Within rSCAN, WAlN2 (space group P-6m2) (lattice fixed to that of VWN2) is found to have a mean density of states in a window of roughly ±0.4 eV centred on EF of 0.338 states/eV per atom.
Measurements on HfO2 (P21/c) find a highest zone-centre phonon of 773 cm⁻¹ (Raman scattering). rutile HfO2 (space group P42/mnm) was studied in DFT (PBEsol) (remark: without LO-TO splitting), where its highest phonon wavenumber at q = 0 (without LO–TO splitting) equals 799 cm^-1.
Experiment gives SnTe (Fm-3m) a volume of 31.55 Å³/atom (diffraction). Within DFT (PBEsol), rock-salt SnTe (space group Fm-3m) is found to have an average volume per atom of 30.9 Å³ per atom.
Within WC, InCuCs2I6 (space group Fm-3m) (remark: doubtful: it includes the strain energy of another functional's geometry) is found to have a ΔHf of -1.11 eV/atom.
Within WC, AlB2-type Ga2Ba (space group P6/mmm) is found to have a DOS(EF) of 0.773 states/eV per atom and an average Fermi velocity of 2.713 10⁵ m/s.
In the lab, unstrained KNO3 (Pnma) shows a refractive index of 1.335 (at 589 nm, lower of two listed indices). KNO3 (space group R3m) (+3% uniaxial strain along [1-100]) was studied in DFT-LDA, where its mean high-frequency relative permittivity equals 2.166 and its directionally averaged long-wavelength refractive index equals 1.472.
In2LuSi (space group P4/mmm) was studied in DFT (PBEsol), where its ΔHf equals -0.31 eV/atom.
Within PET-OMat-S (machine-learned potential), Cd2HgSeTe2 (space group I-4m2) (remark: without LO-TO splitting) is found to have a highest phonon wavenumber at q = 0 (without LO–TO splitting) of 153 cm^-1.
Experimentally, GaP (F-43m) has a band gap of 2.26 eV (zinc blende, indirect). Within GW (G0W0@PBE), GaP is found to have a computed band-gap energy of 2.08 eV.
Within MACE-MPA-0 (machine-learned potential), ordered Mg0.5Zn0.5O (space group P3m1) (ordered, space group P3m1, 50% unlike pairs) is found to have an average volume per atom of 12.3 Å³ per atom.
ordered GeS0.5Te0.5 (space group Cm) (4 GPa) was studied in PET-MAD-S 1.6 (machine-learned potential), where its average volume per atom equals 22.3 Å³ per atom.
Within r2SCAN+rVV10, TiNbGe2Si2 (space group F222) (on the lattice of TiVGe2Si2) is found to have a mean density of states in a window of roughly ±0.2 eV centred on EF of 0.229 states/eV per atom.